- ZnIn2Te4 (zinc indium telluride) (#82), on the r2SCAN+rVV10 structure: QSGW with the vertex calculated bandgap 2.00 eV [experimental value: band gap 1.4 eV (roughly, a direct gap, at an unstated temperature, by optical absorption)]